{"compound": "MgSnO2", "space_group": "I4mm", "method": "HSE06+D3", "lowest optical phonon at the zone centre (negative if imaginary) [cm⁻¹]": 221.2}
{"compound": "Ga₂MgSr", "space_group": "Fm3̄m", "method": "hybrid DFT (HSE06)", "formation energy [eV per atom]": -0.26}
{"compound": "ordered Mg₀.₂₅Hg₀.₃₇₅Zn₀.₃₇₅Se", "space_group": "P3m1", "method": "DFT (r2SCAN)", "formation energy [eV per atom]": -0.75}
{"compound": "MgCa₂Sr₂Ba", "space_group": "I4̄m2", "method": "DFT (r2SCAN)", "density of states within about 0.4 eV of the Fermi level [states/eV per atom]": 1.166, "highest zone-centre vibration of the computed cell [cm⁻¹]": 179.1, "energy of mixing from BaCa4Mg and BaSr4Mg in the P4/mmm structure [meV/atom]": 8.108}
{"compound": "SnCdPb₃S₅", "space_group": "R3m", "method": "r2SCAN+rVV10", "volume [Å³ per atom]": 24.5}
{"compound": "AuNi₂W", "space_group": "P4/mmm", "system": "at the lattice parameters of WNi₂Cu", "method": "r2SCAN+rVV10", "theoretical band gap [eV]": 0.00}
{"compound": "As2Se3", "space_group": "P-3m1", "method": "rev-vdW-DF2", "remark": "without LO-TO splitting", "highest zone-center phonon frequency [cm⁻¹]": 247}
{"compound": "Rh3NiGa2", "space_group": "P-3m1", "method": "DFT-PBEsol", "remark": "doubtful: two programs disagree under PBEsol", "net magnetic moment [μB per atom]": 0.15}
{"compound": "AgGeSeS₂", "space_group": "C2/m", "method": "r2SCAN+SOC", "density of states within about 0.2 eV of the Fermi level [states/eV per atom]": 0.592}
{"compound": "B1 cadmium monoxide", "method": "optB86b-vdW+U", "density of states within about 0.4 eV of the Fermi level [states/eV per atom]": 0.282}
{"compound": "ordered TlI₀.₅Cl₀.₅", "space_group": "Amm2", "method": "LDA (VWN)", "theoretical smallest direct gap [eV]": 1.557}
{"compound": "GeSi4", "space_group": "I-4m2", "system": "at 1.5 GPa", "method": "BLYP", "volume [Å³ per atom]": 21.5}
{"compound": "LaOI (lanthanum oxide iodide)", "space_group": "P4/nmm", "method": "rev-vdW-DF2", "formation energy [eV per atom]": -3.10}
{"compound": "BeHgZnS3", "space_group": "Imm2", "system": "+1.5% biaxial strain in the (100) plane", "method": "DFT-PBEsol", "remark": "without LO-TO splitting", "highest zone-center phonon frequency [cm⁻¹]": 532}
{"compound": "MoMg₃P₄", "space_group": "Pmn2₁", "method": "hybrid DFT (HSE06)", "volume [Å³ per atom]": 23.6}
{"compound": "ordered In₀.₂Al₀.₈As₀.₄Sb₀.₆", "space_group": "Cm", "system": "ε_[010] = -1%, uniaxial", "method": "hybrid DFT (HSE06)", "theoretical smallest direct gap [eV]": 1.526, "energy relative to the unstrained cell [meV/atom]": 0.779, "uniaxial stress, positive in tension [GPa]": -0.911}
{"compound": "Lu3Zn2Ga", "space_group": "P4/mmm", "system": "on the lattice of Y3Zn2Ga", "method": "hybrid DFT (HSE06)", "theoretical band gap [eV]": 0.00}
{"compound": "Y2Se3", "space_group": "C2/m", "system": "+3% biaxial strain in the (001) plane", "method": "hybrid DFT (HSE06)", "volume [Å³ per atom]": 30.0}
{"compound": "MnPt (platinum manganese)", "space_group": "Pmma", "method": "DFT (r2SCAN)", "remark": "not the ground state; doubtful", "formation energy [eV per atom]": -0.66}
{"compound": "fergusonite lanthanum orthoniobate", "system": "under biaxial strain of -2.4% in the (001) plane", "method": "DFT (r2SCAN)", "volume [Å³ per atom]": 13.6, "experiment": "unstrained LaNbO4 (C2/c): volume = 13.95 Å³/atom (diffraction)"}
{"compound": "LaFClI", "space_group": "R3m", "system": "+1.5% biaxial strain in the (0001) plane", "method": "r2SCAN+D3(BJ)", "remark": "without LO-TO splitting", "highest zone-center phonon frequency [cm⁻¹]": 280}
{"compound": "delta-titanium(III) nitride", "system": "under biaxial strain of +0.5% in the (001) plane", "method": "r2SCAN+D3(BJ)", "volume [Å³ per atom]": 9.4, "experiment": "unstrained TiN (Fm-3m): volume = 9.49 Å³/atom (diffraction)"}
{"compound": "NiAs-type titanium(II) selenide", "method": "vdW-DF3-opt1", "theoretical band gap [eV]": 0.00}
{"compound": "Zn₂RuZr", "space_group": "P4/mmm", "method": "PET-OMat-S (machine-learned potential)", "elastic constant C44 [GPa]": 58.48, "Poisson's ratio (Hill average)": 0.360}